First-principles data

## ordered W0.8Mo0.2C in Cm, #8, ε_[010] = -3%, uniaxial
MACE-MPA-0 (machine-learned potential) results
volume per atom: 10.1 Å³ per atom

## BiSbSeTe2, sheet
MACE-MPA-0 (machine-learned potential) results
average two-dimensional elastic modulus E_2D: 45.69 N/m

## Cs2CuF6 in Fm-3m, -4.5% biaxial strain in the (001) plane, other dimensions held
GGA-PBEsol results
remark: doubtful
shortest F–neighbor distance in the first coordination shell: 1.820 Å
longest center-to-vertex distance in the F coordination polyhedron: 1.868 Å

## NiO in P42/mmc, -1% uniaxial strain along [100]
rigid-ion Morse (force field) results
remark: without LO-TO splitting
top zone-centre optical mode: 786 cm-1
experiment: unstrained NiO (R-3m): highest zone-centre phonon = 398.6 cm⁻¹ (295 K, infrared reflectivity)

## NiCoFe2 in P4/mmm, #123, uniaxial ε_[100] = -2.25%, ε_⊥ = 0
GGA-PBE results
remark: doubtful: it includes the strain energy of another functional's geometry
energy difference ΔE with respect to the unstrained lattice: 20.25 meV per atom

## hexagonal ZnTe in P63mc, #186
PBE0 results
theoretical smallest direct gap: 2.671 eV
experiment: ZnTe (P63mc): band gap = 2.3 eV (nanostructure, micro-photoluminescence of single nanowires at room temperature)

## SnTiPb2O6 in P4/mmm, #123, under an applied pressure of 10 GPa
PET-OMat-S (machine-learned potential) results
volume per atom: 12.6 Å³ per atom

## ordered Mg0.2Hg0.8Se in I-4m2, #119
GGA-PBE results
volume per atom: 30.3 Å³ per atom

## ordered W0.5Mo0.5S1.75Se0.25 in Pm, #6, ε_[010] = -2%, uniaxial
GLLB-SC results
theoretical smallest direct gap: 1.685 eV

## ordered Ga0.5Al0.5Sb in P-4m2, #115
GGA-PBE results
theoretical smallest direct gap: 0.346 eV

## pyrite-type MgTe2 in Pa-3, -1.5% biaxial strain in the (111) plane
HSE06@PBE results
theoretical smallest direct gap: 1.743 eV

## AlSc2N3 in C2/m, #12
GGA-PBE results
theoretical E_g: 0.50 eV

## LaScO3 in C2/m, at 12 GPa
GGA-PBE results
volume per atom: 13.1 Å³ per atom
experiment: LaScO3 (Pnma) at ambient pressure: volume = 13.31 Å³/atom (diffraction)

## Pt2AgNi in R-3m, #166
EAM (force field) results
K_0: 189 GPa

## SnTaRu2 in Fm-3m, #225
r²SCAN results
volume per atom: 16.0 Å³ per atom

## VS2 in Pa-3
r²SCAN results
magnetic moment: 1.00 Bohr magnetons per atom